Task: estimate the DFT (PBEsol) result for EuNiZnAl2 (Fmm2).
Answer: DOS near E_F (about ±0.4 eV) 1.727 states/eV per atom, spin polarisation of the electronic states near the Fermi level 65.51 % and highest spin magnetic moment among all atomic sites 6.659 μ_B

Task: estimate the DFT (PBEsol) result for tetragonal BaClLaO₂ (P4mm).
Answer: arithmetic mean of the Voigt and Reuss shear moduli 13.06 GPa, Hill-averaged Young's modulus 35.48 GPa, elastic constant C11 83.65 GPa, elastic constant C12 31.82 GPa and elastic constant C13 30.81 GPa

Q: What does r²SCAN+D3(BJ) give for rhombohedral S₃Se₃Sn₂Ti (R3)?
A: The cell volume per atom is 23.7 Å3/atom.

Q: What does PET-OMAD-S (machine-learned potential) give for tetragonal ordered Ge₀.₇₅Sn₀.₂₅Se₀.₂₅Te₀.₇₅ (P4/mmm)?
A: The elastic constant C44 is 9.96 GPa, the Poisson's ratio ν_H in the Hill approximation is 0.292, the aggregate compressional wave velocity V_P is 3.644 km s⁻¹, the transverse elastic wave velocity in the polycrystal is 1.974 km s⁻¹ and the θ_D from elastic constants is 220.9 K.

Task: estimate the HSEsol result for monoclinic Pd₃Ti₂ (C2/m).
Answer: calculated band-gap energy 0.00 eV

Task: estimate the DFT (LDA) result for trigonal Ag₂SrZn₂Zr (P-3m1).
Answer: enthalpy of formation -0.23 eV atom⁻¹

Task: estimate the hybrid DFT (HSE06) result for cubic AlGaRuZn (F-43m).
Answer: cell volume per atom 13.9 Å3/atom

Q: What does DFT (PBEsol) give for orthorhombic CoIn₃Ni₂ (Cmmm) (on the lattice of Ni2AuIn3)?
A: The net magnetization is 0.09 Bohr magnetons per atom.

Task: estimate the MACE-MPA-0 (machine-learned potential) result for orthorhombic GeSc₃Se₂ (Immm) (+3% uniaxial strain along [100], other dimensions held) (remark: without LO-TO splitting).
Answer: highest Γ-point phonon frequency 228 cm-1

Q: What does MACE-MPA-0 (machine-learned potential) give for TaNbW2Mo8 (P-1) (+2.4% biaxial strain in the (100) plane)?
A: The lowest zone-center optical phonon frequency (negative if imaginary) is 106.8 cm-1.

Task: estimate the DFT (r2SCAN) result for tetragonal CaIr₂Zr (P4/mmm) (-3% biaxial strain in the (001) plane).
Answer: strain perpendicular to the (001) plane 2.822 %

Q: What does SevenNet-l3i5 (machine-learned potential) give for MgSnTe2 (P3m1)?
A: The lowest zone-center optical phonon frequency (negative if imaginary) is 44.79 cm-1.

Task: estimate the BEEF-vdW result for WGe2 (I4/mmm).
Answer: lowest zone-center optical phonon frequency (negative if imaginary) 165.0 cm-1

Q: What does hybrid DFT (HSE06) give for tetragonal ordered FeSi₀.₅Ge₀.₅ (P4/mmm)?
A: The enthalpy of formation is 0.35 eV atom⁻¹.

Task: estimate the PBEsol0 result for wurtzite CdS (P6₃mc) (-1.5% uniaxial strain along [1-100], other dimensions held).
Answer: calculated min. direct gap 2.470 eV
As measured, unstrained CdS (wurtzite, P63mc) has a band gap of 2.5 eV (bulk).

Task: estimate the optPBE-vdW result for tetragonal HgTe (P4₂/mnm) (+1.5% biaxial strain in the (001) plane) (remark: without LO-TO splitting).
Answer: highest Γ-point phonon frequency 121 cm-1
Experiment gives HgTe (zinc blende, F-43m) a highest zone-centre phonon of 116 cm⁻¹ (film, 1.5 K, resonant Raman scattering).

Q: What does HISS give for stannite-type Cu₂GeS₄Zn (+2.4% uniaxial strain along [001], other dimensions held) (remark: without LO-TO splitting)?
A: The highest Γ-point phonon frequency is 398 cm-1.

Task: estimate the DD-RSH-CAM result for tetragonal Se₄SnZn₂ (I-4) (at 1.5 GPa).
Answer: calculated min. direct gap 2.081 eV

Q: What does HISS+SOC give for tetragonal Sb₃SiV₂ (P-4m2) (on the lattice of Ti2SiSb3)?
A: The DOS near E_F (about ±0.2 eV) is 0.298 states/eV per atom.

Q: What does r²SCAN+rVV10 give for PbO2 (Pnma)?
A: The enthalpy of formation is -0.98 eV atom⁻¹.
When PbO2 (tetragonal, P42/mnm) is measured, the formation enthalpy is -277.4 kJ/mol, or -0.9584 eV/atom (298 K).

Q: What does PET-OMAD-S (machine-learned potential) give for hexagonal InO₃Sc (P6₃/mmc) (remark: without LO-TO splitting)?
A: The highest Γ-point phonon frequency is 633 cm-1.

Q: What does hybrid DFT (HSE06) give for HfTi4Mn (C2/m)?
A: The calculated band-gap energy is 0.00 eV.

Task: estimate the DFT (r2SCAN) result for tetragonal BaIn₃Mg (I-4m2).
Answer: DOS near E_F (about ±0.2 eV) 0.310 states/eV per atom, free-carrier plasma energy averaged over all directions 3.974 eV, free-carrier plasma energy in the ab plane 4.417 eV, free-carrier plasma energy in the c direction 2.893 eV, product of resistivity and electron mean free path, averaged over directions 24.05 10⁻¹⁶ Ω m² and basal-plane ρλ 19.99 10⁻¹⁶ Ω m²

Q: What does PBEsol+DMFT give for triclinic As₂Cu₃O₈ (P-1) (remark: not the ground state)?
A: The highest long-lived on-site d-electron moment in the paramagnetic (PM) phase is 0.919 μ_B and the max. d-shell μ_inst is 0.968 μ_B.

Task: estimate the rev-vdW-DF2 result for trigonal AgF₆KPt (P312) (on the lattice of RbAgPtF6).
Answer: calculated band-gap energy 2.13 eV

Q: What does SevenNet-0 (machine-learned potential) give for monoclinic O₈Pb₃Sn (Pm)?
A: The cell volume per atom is 13.6 Å3/atom.

Task: estimate the DFT (r2SCAN) result for Ca3ZnSn2 (P4/mmm).
Answer: mass density 4.360 g/cm3, average nearest-neighbor distance ⟨d_NN⟩ 3.240 Å, cell parameter a 3.683 Å, lattice constant c 11.88 Å and Zn-site bond length averaged over the 8 nearest neighbours 3.170 Å

Q: What does evGW@r²SCAN give for trigonal KScTe₂ (P-3m1) (on the lattice of ScAgTe2)?
A: The calculated band-gap energy is 2.15 eV.

Q: What does PET-OMAD-S+D3(BJ) (machine-learned potential) give for Mo3S3Se2Te (P3m1)?
A: The arithmetic mean of the Voigt and Reuss shear moduli is 45.57 GPa, the Hill-averaged Young's modulus is 113.8 GPa, the elastic constant C11 is 206.3 GPa, the elastic constant C12 is 60.95 GPa, the elastic constant C13 is 31.68 GPa and the elastic constant C33 is 88.08 GPa.

Q: What does DFT (r2SCAN) give for orthorhombic Pd₅PtTa₄ (Cmmm)?
A: The enthalpy of formation is -0.40 eV atom⁻¹.

Q: What does SCAN+rVV10 give for SbAlF6 (R-3)?
A: The conduction-band effective mass is 0.99 m_e.

Q: What does DFT (r2SCAN) give for rhombohedral BaCa₂O₈Ta₂ (R3m)?
A: The mean electronic dielectric constant ε_∞ is 3.436, the direction-averaged n(0) is 1.854 and the birefringence n_∥ − n_⊥ relative to the optic axis is 0.056.